First-principles data

GW (G0W0@r2SCAN) run on triclinic Bi4O7 in P-1, no. 2, -1% isotropic strain within the (001) plane finished: calculated minimum vertical band gap = 2.525 eV [experiment: unstrained Bi4O7 (P-1): band gap = 1.82 eV (powder, UV-vis diffuse reflectance)]